First-principles data

fluorite-type NiSi₂ | DFT-PBE | volume 13.4 Å^3/atom; vs expt.: volume = 13.17 Å³/atom (diffraction)
BaCu₂B₂O₆ in I4/mcm | MACE-MPA-0 (machine-learned potential) (remark: not the ground state) | volume 14.8 Å^3/atom
AgCuIn4 in I422 | PET-OMAD-S (machine-learned potential) | volume 20.5 Å^3/atom
KNaSbNbO₆ in F4̄3m | SevenNet-0 (machine-learned potential) | volume 13.0 Å^3/atom
AlB₂N₃ in I4̄m2 | PET-OMAD-S+D3(BJ) (machine-learned potential) | volume 7.2 Å^3/atom
In₂AlP₃ in I4̄m2 | DFT-PBEsol | volume 23.6 Å^3/atom
Ta2Se3S in P3m1 | rev-vdW-DF2 | volume 21.5 Å^3/atom
Fe₂AlO₄ spinel | PBE+U | volume 10.4 Å^3/atom
orthorhombic tridymite (SiO₂) in C222₁ | SevenNet-0 (machine-learned potential) | volume 15.8 Å^3/atom; vs expt.: volume = 15.08 Å³/atom (diffraction)
MgCdAl₂In₂S₈ in Imm2 | DFT (r2SCAN) | volume 21.0 Å^3/atom
Hf₃W₃Mo₂N₈ in Pm | PET-OMat-S (machine-learned potential) | volume 10.8 Å^3/atom
wurtzite MgTe | DFT-PBE | volume 34.5 Å^3/atom; vs expt.: volume = 32.42 Å³/atom (diffraction)
Rh | DFT-PBEsol | volume 13.5 Å^3/atom; vs expt.: volume = 13.75 Å³/atom (diffraction)
Fe₂GaO₄ in Fd3̄m | DFT-PBEsol | volume 10.4 Å^3/atom
In₂AlGaTe₄ in P3m1 | PET-OMat-S+D3(BJ) (machine-learned potential) | volume 32.4 Å^3/atom
FeNi₃B₄ in Amm2 | DFT-PBEsol | volume 7.8 Å^3/atom